DFT results

Experiment gives CuNb13O33 (C2/m) a volume of 14.04 Å³/atom (294 K, diffraction). With HSE, we obtain for monoclinic CuNb13O33 (C2/m, #12) a volume of 14.1 Å^3/atom.
Calculations on tetragonal As2Ga3P (I-4m2, #119) with r2SCAN+D3(BJ) yield a formation energy per atom of -0.46 eV per atom.
Calculations on cubic IrNbPb (F-43m, #216) with PET-OMat-S (machine-learned potential) yield a longitudinal acoustic velocity (polycrystalline average) of 4.258 km s⁻¹, an isotropic aggregate V_S of 2.083 km s⁻¹ and an elastic-constant Debye temperature T_D of 251.8 K.
With HSE, we obtain for trigonal AgCl6RbSi (P312, #149) (P = 4 GPa) a lattice parameter a of 6.586 Å, a lattice parameter c of 5.991 Å, a ρ of 3.203 g/cm^3, a mean NN distance of 2.342 Å, a minimum first-shell coordination distance d_min of Si of 2.193 Å and a distance from silicon to the furthest atom in its first coordination sphere of 2.193 Å.
Calculations on rhombohedral O8SbTi3Zn2 (R-3m, #166) (under biaxial strain of +2% in the (10-10) plane) with MACE-MPA-0 (machine-learned potential) yield a volume of 12.2 Å^3/atom.
With GGA-PBEsol, we obtain for orthorhombic O6Pt3Tc (Cmmm, #65) (under biaxial strain of -1.5% in the (010) plane) a DOS within ~0.2 eV of E_F of 0.490 states/eV per atom, an E_strain of 5.314 meV atom⁻¹ and an average in-plane stress (tensile positive) of -4.918 GPa.
With EAM (force field), we obtain for Ti6MoFe (I4/mmm) (+0.75% uniaxial strain along [001]) a volume of 16.5 Å^3/atom.
With GGA-PBEsol, we obtain for Nb5Ge (P-62m) a DOS within ~0.2 eV of E_F of 0.916 states/eV per atom.
With MACE-MPA-0 (machine-learned potential), we obtain for tetragonal La3Mn2N3P2 (I4/mmm, #139) a lowest optical phonon frequency at Γ (imaginary shown as negative) of 77.64 cm⁻¹.
With HSE, we obtain for tetragonal CuNpOSb (P4/nmm, #129) a theoretical E_g of 0.00 eV.
Calculations on orthorhombic perovskite strontium molybdenum trioxide (Imma, #74) (+1.6% biaxial strain parallel to (001), zero out-of-plane strain) with HSE03 yield a theoretical E_g of 0.00 eV.
Calculations on C4H7I2NS2 (Cc) (+0.8% uniaxial strain along [010]) with GGA-PBEsol yield a lowest optical phonon frequency at Γ (imaginary shown as negative) of 20.56 cm⁻¹, a direction-averaged optical dielectric constant of 3.871 and a static refractive index n(0) averaged over directions of 1.968.
Calculations on monoclinic C2H8FN4O4P (Cc, #9) (uniaxial [001] strain of -2.4%, laterally clamped) with DD-r2SCANH yield a theoretical minimum direct energy gap of 9.277 eV.
Experimentally, HgBr2 (Cmc21) has a band gap of 3.5 eV. Calculations on orthorhombic mercury(II) bromide (Cmc2_1, #36) with HSE06@PBE yield a theoretical minimum direct energy gap of 3.340 eV.
Calculations on Na2SiN2 (C2/m) with PET-OMat-S+D3(BJ) (machine-learned potential) yield an isotropic shear modulus μ (Hill approximation) of 23.70 GPa, an E_Hill of 60.18 GPa, a Poisson's ratio (Voigt–Reuss–Hill average) of 0.270, a longitudinal acoustic velocity (polycrystalline average) of 5.789 km s⁻¹, an isotropic aggregate V_S of 3.252 km s⁻¹ and an elastic-constant Debye temperature T_D of 435.6 K.
Calculations on tetragonal Mn2Si2Th (I4/mmm, #139) (FM configuration) with HSEsol yield a theoretical E_g of 0.00 eV.
With r2SCAN+rVV10, we obtain for monoclinic Mg4PbPd6Sn (C2/m, #12) a formation energy per atom of -0.63 eV per atom.
With SevenNet-l3i5 (machine-learned potential), we obtain for orthorhombic Nb2PtV3 (Cmmm, #65) a lowest optical phonon frequency at Γ (imaginary shown as negative) of 61.99 cm⁻¹.
Calculations on orthorhombic Pb3SSeTe (Imm2, #44) with PET-OMAD-S (machine-learned potential) yield a formation energy per atom of -0.46 eV per atom.
With HSE06+BSE, we obtain for orthorhombic potassium monoxide (Pnma, #62) a 589 nm reflectivity of 10.77 % and an index of refraction n for 589 nm light of 1.977.
Calculations on tetragonal BiNb2SbTi2 (I4mm, #107) (in the Zr2Ti2BiSb lattice) with HSE yield a DOS within ~0.2 eV of E_F of 0.613 states/eV per atom, a C11 of 123.4 GPa, a C12 of 66.32 GPa, a C13 of 107.6 GPa, a C33 of 68.41 GPa and a C44 of -479.6 GPa.
Calculations on Sc6Al2O (Fm-3m) with PET-OMat-S (machine-learned potential) (remark: without LO-TO splitting) yield a highest phonon wavenumber at q = 0 (without LO–TO splitting) of 405 cm⁻¹.
With r2SCAN+D3(BJ), we obtain for La2CCl2 (P-3m1) a reciprocal of the direction-averaged inverse hole effective mass of 2.167 m_0, an isotropic shear modulus μ (Hill approximation) of 17.71 GPa, an E_Hill of 45.39 GPa, a C11 of 95.05 GPa and a C12 of 38.23 GPa.
Calculations on SrPb2SnTe4 (P4/mmm) (+1.5% shear strain between [110] and [001]) with HSE yield a conduction-band effective mass of 0.15 m_0.